First-principles data

When Hg3 Mn1 Se4 in P-42m, No. 111 is calculated with MACE-MPA-0 (machine-learned potential), the mean atomic volume is 29.6 A^3/atom.

When PtTe2 in P-3m1 (-1.6% biaxial strain in the (0001) plane) is calculated with SevenNet-0 (machine-learned potential), the mean atomic volume is 28.3 A^3/atom. In experiments on unstrained PtTe2 (P-3m1), the volume is 24.43 Å³/atom (diffraction).

We ran DFT (PBEsol) on Bi1 Na1 O6 Zr2 in R3, No. 146 and found that its mean atomic volume is 13.5 A^3/atom.

When In1 S3 Sc1 in P21/m, No. 11 is calculated with DD-PBE0, the theoretical band gap is 2.94 eV.

When C3 Ca3 Se1 in Cmmm, No. 65 is calculated with TM, the mean atomic volume is 20.9 A^3/atom.

When Mo1 N4 Ta2 W1 in Amm2, No. 38 is calculated with PBEsol+DMFT, the highest long-lived on-site d-electron moment in the paramagnetic (PM) phase is 0.127 Bohr magnetons, the largest instantaneous d-shell magnetic moment is 1.688 Bohr magnetons and the ratio of the quasiparticle effective mass to the band mass is 1.063.

When O4 P1 Ta1 in Amm2, No. 38 is calculated with DFT (PBEsol), the highest Γ-point phonon frequency of the simulation cell is 1087 cm⁻¹.

When Heusler NbCo2Al ((001) plane strained biaxially by +1.6%, remaining dimensions unchanged) is calculated with HSE06 hybrid DFT, the DOS within ~0.2 eV of EF is 0.303 states/eV per atom, the spin polarization ratio near the Fermi energy is -26.68 %, the max. atomic spin moment ms is 1.520 Bohr magnetons, the strain energy Es is 7.415 meV per atom and the average in-plane stress (tensile positive) is 5.166 GPa. In experiments on unstrained NbCo2Al (Fm-3m), the ordered moment is 0.67 μB (for Co).

When Al1 Au2 In1 Zn1 in P3m1, No. 156 is calculated with SevenNet-0 (machine-learned potential) (remark: without LO-TO splitting), the highest-frequency Γ mode without LO–TO splitting is 243 cm⁻¹.

We ran r²SCAN+D3(BJ)-ATM on Ba2BiNbO6 in R-3 (-1% biaxial strain in the (0001) plane) and found that its mean atomic volume is 15.5 A^3/atom.

When Co3 Ge1 Ru1 Si3 in R3, No. 146 is calculated with optB86b-vdW, the magnetic moment per atom is 0.11 μB/atom.

We ran evGW@r²SCAN on As2 B1 Ga2 Sb1 in Imm2, No. 44 and found that its theoretical band gap is 1.36 eV.